Calculated properties

When Si (Fd-3m) at ambient pressure is measured, the electronic permittivity is 11.7 (from n squared), the thermal conductivity is 150 W/(m K) (bulk) and the refractive index is 3.42 (at 4000 nm). We ran DFT (PBEsol) on diamond cubic Si (Fd-3m) (at 6 GPa) and found that its mean clamped-ion dielectric constant is 13.22, its direction-averaged lattice contribution to the thermal conductivity at 300 K is 120.0 W/(m·K), its average lattice thermal conductivity of the isotopically pure crystal at 300 K is 127.5 W/(m·K), its zero-frequency electronic refractive index (directional average) is 3.636 and its double refraction (ne − no) is 0.000.
When unstrained Mg2Si (Fm-3m) is measured, the volume is 21.34 Å³/atom (diffraction). When cubic Mg₂Si (Fm3̄m, No. 225) (under biaxial strain of -1% in the (110) plane) is calculated with DFT (r2SCAN), the atomic volume is 21 Å³/atom.